Task: estimate the HSE06 result for monoclinic Pu₂MgI₆ (C2/m).
Answer: computed Eg (direct) 1.10 eV

Q: What does HSE06 give for NaZr2V3O12 (R-3c)?
A: The computed Eg (direct) is 4.59 eV and the computed Eg^SOC is 4.42 eV.

Q: What does r2SCAN give for Ti2RhIrAs2 (Pm)?
A: The computed Eg (direct) is 1.11 eV and the computed Eg^SOC is 1.01 eV.

Q: What does HSE06 give for tetragonal TaPdF₆ (I4/mmm)?
A: The computed Eg (direct) is 3.16 eV.

Q: What does GW (G₀W₀@HSE06) give for rhombohedral Sb₂Te₂S (R-3m)?
A: The computed Eg (direct) is 0.55 eV, the quasiparticle weight at the valence band maximum is 0.77 and the Z factor at the conduction band edge is 0.78.

Q: What does HSE06 give for TlAgMoO4 (P21/m)?
A: The computed Eg (direct) is 3.59 eV, the computed Eg^SOC is 3.51 eV and the computed minimum direct band gap with spin-orbit coupling is 3.51 eV.

Q: What does HSE06 give for MnSc2S4 (C2/m)?
A: The computed Eg (direct) is 2.15 eV.

Q: What does HSE06 give for monoclinic In₅CuSe₈ (C2)?
A: The computed Eg (direct) is 1.04 eV and the computed Eg^SOC is 1.03 eV.
In the lab, In5CuSe8 (P-42m) shows a band gap of 1.32 eV (film). In the lab, In5CuSe8 (phase not stated) shows a band gap of 1.32 eV (ordered vacancy compound).

Q: What does HSE06 give for triclinic CaZnMn(AsO₄)₂(OH)·H₂O (P1)?
A: The computed Eg (direct) is 3.53 eV.

Task: estimate the HSE06 result for monoclinic Rb₆IBr₅ (C2/m).
Answer: computed Eg (direct) 5.19 eV, computed Eg^SOC 4.93 eV and computed minimum direct band gap with spin-orbit coupling 4.93 eV

Task: estimate the HSE06 result for monoclinic C₆H₄Cu₂N₄S₂ (P2₁/c).
Answer: computed Eg (direct) 2.08 eV and computed Eg^SOC 2.05 eV

Task: estimate the HSE06 result for orthorhombic PdBaRbF₆ (Imma).
Answer: computed Eg (direct) 3.27 eV